{"compound": "PtS5SeSn2", "space_group": "P3m1, #156", "method": "DFT-LDA", "remark": "doubtful: it includes the strain energy of another functional's geometry", "formation energy [eV per atom]": -0.47}
{"compound": "rutile-type F2Ni", "observed": "formation enthalpy -157.5 kcal/mol (298 K)", "method": "DFT (PBE)", "remark": "not the ground state; doubtful: it includes the strain energy of another functional's geometry", "formation energy [eV per atom]": -1.73}
{"compound": "HfZrSi2O8", "space_group": "P2", "method": "MACE-MPA-0 (machine-learned potential)", "formation energy [eV per atom]": -3.01}
{"compound": "BN", "space_group": "P-6m2", "observed": "BN (P63/mmc): formation enthalpy -250 kJ/mol, or -1.3 eV/atom (298 K, NIST-JANAF thermochemical tables)", "method": "SevenNet-l3i5 (machine-learned potential)", "remark": "doubtful: it includes the strain energy of another functional's geometry", "formation energy [eV per atom]": -1.30}
{"compound": "ordered PbSe0.5Te0.5", "space_group": "Pm, #6", "method": "r2SCAN meta-GGA", "formation energy [eV per atom]": -0.58}
{"compound": "Ge2SSe3", "space_group": "P-3m1", "method": "MACE-MPA-0 (machine-learned potential)", "remark": "doubtful: it includes the strain energy of another functional's geometry", "formation energy [eV per atom]": -0.12}
{"compound": "GeO6Pb2Zr", "space_group": "Amm2, #38", "system": "Amm2 order with 50% unlike pairs", "method": "LAK", "remark": "doubtful: it includes the strain energy of another functional's geometry", "formation energy [eV per atom]": -2.24}
{"compound": "CdO2Sn", "space_group": "P4/nmm, #129", "method": "rev-vdW-DF2", "formation energy [eV per atom]": -1.06}
{"compound": "AlO3Y", "space_group": "R-3c, #167", "observed": "AlO3Y (perovskite, Pnma): formation enthalpy -1813.4 kJ/mol (298 K)", "method": "DFT (PBE)", "formation energy [eV per atom]": -3.28}
{"compound": "EuFe4Pt4Al4", "space_group": "I4/mmm", "method": "PBE+U", "formation energy [eV per atom]": -0.51}
{"compound": "MoSi2Ta", "space_group": "R-3m, #166", "method": "DFT (PBE)", "formation energy [eV per atom]": 0.11}
{"compound": "AgAu3S2", "space_group": "C2/m", "method": "optB88-vdW", "remark": "doubtful: it includes the strain energy of another functional's geometry", "formation energy [eV per atom]": 0.05}
{"compound": "TaMoRu3Co3", "space_group": "P4mm", "method": "SCAN", "remark": "doubtful: it includes the strain energy of another functional's geometry", "formation energy [eV per atom]": -0.02}
{"compound": "Ge2Bi2Te5", "space_group": "R3m", "observed": "Ge2Bi2Te5 (P-3m1): formation enthalpy -210 kJ/mol (powder, 298 K, EMF of concentration cells)", "method": "PET-OMAD-S (machine-learned potential)", "remark": "doubtful: it includes the strain energy of another functional's geometry", "formation energy [eV per atom]": -0.14}
{"compound": "AuGa2Sc", "space_group": "Fm-3m, #225", "method": "DFT (PBE)", "formation energy [eV per atom]": -0.40}
{"compound": "Cr2Na3O6Sb", "space_group": "C2/m, #12", "method": "PBE+U", "formation energy [eV per atom]": -1.99}